Task: estimate the r2SCAN+rVV10 result for Ba1 Bi3 Ca1 in Pnna.
Answer: volume 34.9 Å³ per atom

In experiments on In2 O3 (R-3c), the volume is 12.61 Å³/atom (diffraction).
Q: What does r2SCAN+rVV10 give for In2 O3 in Pbcn?
A: The volume is 12.2 Å³ per atom.

Q: What does r²SCAN give for B5 Cu3 Pt9 in P-62m?
A: The volume is 12.3 Å³ per atom.

Q: What does r2SCAN+rVV10 give for Li1 Pt4 Sc3 in Im-3m?
A: The volume is 16.5 Å³ per atom.

As measured, O3 Pb1 V1 (P4mm) has a volume of 13.49 Å³/atom (293 K, diffraction).
Q: What does r2SCAN+U give for O3 Pb1 V1 in P4mm?
A: The volume is 13.7 Å³ per atom.

Q: What does r2SCAN0 give for Ba7 Ca1 O32 Sr8 in P1?
A: The volume is 15.3 Å³ per atom.

Q: What does r²SCAN give for Co1 Nb3 in Pm-3n?
A: The volume is 16.3 Å³ per atom.

When In1 P3 (R-3m) is measured, the volume is 19.79 Å³/atom (diffraction).
Q: What does r2SCAN+rVV10 give for In1 P3 in R-3m?
A: The volume is 20.0 Å³ per atom.

Task: estimate the r²SCAN result for Al3 Mn4 V2 in P-3m1.
Answer: volume 13.9 Å³ per atom

Q: What does r2SCAN+rVV10 give for anti-Ruddlesden-Popper Sr$_4$Sb$_2$O in I4/mmm?
A: The volume is 30.3 Å³ per atom.

Q: What does r2SCAN+U give for spinel MnRh$_2$O$_4$?
A: The volume is 11.5 Å³ per atom.

Task: estimate the r2SCAN+rVV10 result for Cd2 Rh1 Tb1 in Cmcm.
Answer: volume 20.7 Å³ per atom

Q: What does HSE give for CuGeAsTe in R3m?
A: The volume is 24.6 Å³ per atom.

Q: What does r2SCAN+rVV10 give for Bi2 O1 S2 in P4/nmm?
A: The volume is 21.7 Å³ per atom.

Task: estimate the r2SCAN+rVV10 result for Ag8 Al4 Sr1 in I4/mmm.
Answer: volume 17.9 Å³ per atom

Task: estimate the r²SCAN result for CaAg5In7 in Imm2.
Answer: volume 21.9 Å³ per atom

In experiments on C2 Cl9 La5 (P-1), the volume is 24.48 Å³/atom (diffraction).
Task: estimate the r²SCAN result for C2 Cl9 La5 in P-1.
Answer: volume 25.0 Å³ per atom

Task: estimate the r²SCAN result for Ge2 Ir1 Ni1 in P2$_1$/m.
Answer: volume 14.6 Å³ per atom

Q: What does r²SCAN give for Ir1 La4 Ni3 in Pmm2?
A: The volume is 23.1 Å³ per atom.

Q: What does r2SCAN+rVV10 give for Ag1 In1 Mg1 Se3 in I-42d?
A: The volume is 27.0 Å³ per atom.

Task: estimate the r²SCAN result for Ir1 S4 in C2/m.
Answer: volume 19.8 Å³ per atom

Task: estimate the r²SCAN result for Ag4 In3 Li2 in C2/m.
Answer: volume 18.6 Å³ per atom

Q: What does r2SCAN+rVV10 give for Pb1 Sb2 Te4 in R-3m?
A: The volume is 33.2 Å³ per atom.

Task: estimate the HSE result for Ag1 Cr3 O8 in C2/m.
Answer: volume 14.1 Å³ per atom

Task: estimate the r2SCAN+rVV10 result for AgBi7Sb24Se48 in Cm.
Answer: volume 28.4 Å³ per atom

Task: estimate the r2SCAN+rVV10 result for Cd8 Pt1 Te12 Zn3 in P1.
Answer: volume 32.1 Å³ per atom

Task: estimate the r2SCAN+rVV10 result for Ga3 N3 O1 Zn1 in P1.
Answer: volume 11.4 Å³ per atom

Measurements on Ca2 O4 Si1 (P21/c) find a volume of 12.37 Å³/atom (diffraction).
Task: estimate the HSE result for Ca2 O4 Si1 in Fd-3m.
Answer: volume 12.1 Å³ per atom

Q: What does r2SCAN+rVV10 give for Ag2 Bi2 La1 in P4/nmm?
A: The volume is 27.2 Å³ per atom.

Task: estimate the r2SCAN+rVV10 result for In7 La1 Se20 in Cm.
Answer: volume 27.8 Å³ per atom

In experiments on SbAs (R-3m), the volume is 25.35 Å³/atom (diffraction).
Q: What does rev-vdW-DF2 give for SbAs in R3m?
A: The volume is 26.3 Å³ per atom.

Q: What does optB86b-vdW give for Ba4 Cu1 in C2/m?
A: The volume is 47.1 Å³ per atom.